First-principles data

Within r²SCAN, As1 Ru1 Te1 (space group P2_1/c, #14) is found to have an incompressibility of 131 GPa.

CsGaTe2 (space group C2/c) was studied in r2SCAN+rVV10, where its incompressibility equals 14 GPa.

Within r2SCAN+rVV10, Os1 S6 V2 (space group P6_3/mcm, #193) is found to have an incompressibility of 52 GPa.

Ga1 Nb3 (space group Cmcm, #63) was studied in PBEsol, where its incompressibility equals 178 GPa. Experimentally, Ga1 Nb3 (Pm-3n) has a bulk modulus of 198 GPa (powder).

Within r²SCAN, F1 O7 Ta3 (space group Cmmm, #65) is found to have an incompressibility of 256 GPa.

Au2 Ga1 Mg1 (space group P6_3/mmc, #194) was studied in r²SCAN, where its incompressibility equals 107 GPa.

Ag1 O4 Ru1 (space group I4_1/a, #88) was studied in r²SCAN, where its incompressibility equals 61 GPa.

Ge8 S3 Tl4 (space group R-3m, #166) was studied in r2SCAN+rVV10, where its incompressibility equals 37 GPa.

As1 Ge1 Pd2 (space group Pmn2_1, #31) was studied in r²SCAN, where its incompressibility equals 127 GPa.

Within r2SCAN+U, Fe1 O3 V1 (space group Pna2_1, #33) is found to have an incompressibility of 201 GPa.

Within r²SCAN, In1 Nb5 Sb1 Ta1 (space group Pmm2, #25) is found to have an incompressibility of 173 GPa.

Si5 Ta6 (space group Ibam, #72) was studied in r²SCAN, where its incompressibility equals 217 GPa.